* yttrium lutetium oxide YLuO3 [P3m1], lattice parameters set to LaLuO3 values: GGA-PBE lowest q = 0 optical phonon frequency ν_opt (minus sign if imaginary) 92.46 cm⁻¹, mean electronic dielectric constant ε∞ 4.361, direction-averaged n(0) 2.088, birefringence Δn (ne − no) -0.029
* F3Fe2O [Cmcm], biaxially strained by -1% in the (001) plane: GGA-PBE (remark: not the ground state) magnetic moment 1.50 Bohr magnetons per atom
* alpha-Sn: RPBE mean density of states in a window of roughly ±0.2 eV centred on EF 0.089 states/eV per atom
* ordered Zr0.5Ti0.5Se2 [P-4m2]: GGA-PBE volume 22.9 A^3/atom [experimental value: Zr0.5Ti0.5Se2 (P2/m): volume = 23.13 Å³/atom (diffraction)]
* iron gallium arsenide Fe2GaAs [P21]: MACE-MPA-0 (machine-learned potential) Hill shear modulus 58.42 GPa, E_Hill 149.8 GPa, VRH Poisson's ratio 0.282, aggregate compressional wave velocity VP 4.827 km s⁻¹, aggregate shear-wave velocity VS 2.658 km s⁻¹, Debye temperature from elastic constants 376.4 K
* wurtzite BrLi, uniaxial strain ∥ [1-100]: -4.5%, transverse dimensions constant: B3PW91 calculated min. direct gap 6.712 eV [experimental value: unstrained BrLi (NaCl structure, Fm-3m): band gap = 7.95 eV]
* ordered In0.5Ga1.5O3 [Cm]: B3LYP calculated bandgap energy 3.68 eV [experimental value: In0.5Ga1.5O3 (alloy, monoclinic beta-Ga2O3 type (dominant), C2/m): band gap = 4.55 eV (film)]
* Al4AsP3 [P-43m], +0.75% biaxial strain in the (111) plane: PBE0 calculated min. direct gap 2.632 eV
* gallium aluminum oxide GaAlO3 [R32], biaxially strained by +1.5% in the (0001) plane: GGA-PBEsol total (electronic + ionic) dielectric constant 13.6
* potassium nickel gallium fluoride K2NiGaF7 [Imma]: PBE+U a 7.577 Å, unit cell dimension b 10.60 Å, cell parameter along the c axis 8.018 Å
* NiAs-type MnSe [P63/mmc]: PBE+U lowest q = 0 optical phonon frequency ν_opt (minus sign if imaginary) 93.02 cm⁻¹
* cobalt silicide Co2Si [Pnma], ferromagnetic configuration: GGA-PBE magnetic moment 0.20 Bohr magnetons per atom
* MgAg2 intermetallic [P63/mmc]: GGA-PBEsol (remark: doubtful: it includes the strain energy of another functional's geometry) ΔE relative to C2/m 38.48 meV atom⁻¹
* indium aluminum nitride InAl2N3 [Cmc21], ε_[001] = +0.75%, uniaxial: r2SCAN+rVV10 harmonic average of the effective mass of holes over crystal directions 0.750 m₀
* gallium aluminum nitride GaAl2N3 [P3m1], P3m1 ordered phase, 33% dissimilar pairs: PBEsol+D3 (remark: doubtful: it includes the strain energy of another functional's geometry) formation energy from the elements -1.18 eV/atom
* rock-salt GeS [Fm-3m]: MS2 volume 19.5 A^3/atom [experimental value: GeS (Pnma): volume = 20.54 Å³/atom (diffraction)]
* zirconium bromide ZrBr4 [P2/c], lattice parameters set to ZrCl4 values: HSE06@PBE calculated min. direct gap 3.679 eV
* barium aluminum lead oxide BaAl2PbO6 [P4/mmm]: r²SCAN formation energy from the elements -2.42 eV/atom
* beta-Li3O4V, +1.5% equibiaxial strain in (001), other strain components zero: r2SCANh calculated bandgap energy 5.27 eV [experimental value: unstrained Li3O4V (Pmn21): optical gap = 3.87 eV (single crystal, UV-visible transmission edge)]
* silver nickel fluoride Ag4NiF7 [F-43m]: PBE+U maximum spin magnetic moment on a single atom 1.780 μB
* lead silicide Pb3Si7 [R3m]: r²SCAN calculated density 5.315 g/cc, average nearest-neighbor distance 2.476 Å, a 4.156 Å, cell parameter along the c axis 51.27 Å, average distance from the Pb site to its 4 nearest neighbors 2.621 Å
* hafnium tungsten titanium oxide HfWTi2O8 [Cmmm], ε_[100] = -2%, uniaxial: GGA-PBEsol (remark: doubtful) volume 10.9 A^3/atom
* chalcopyrite MgN2Si: GGA-PBEsol volume 10.6 A^3/atom
* zirconium selenide ZrSe2, 2D sheet, uniaxial Δa/a0 = +2.4%, with a the shortest lattice vector: GGA-PBEsol elastic strain energy 4.401 meV atom⁻¹, σ2D (uniaxial, tensile positive) 1.463 N/m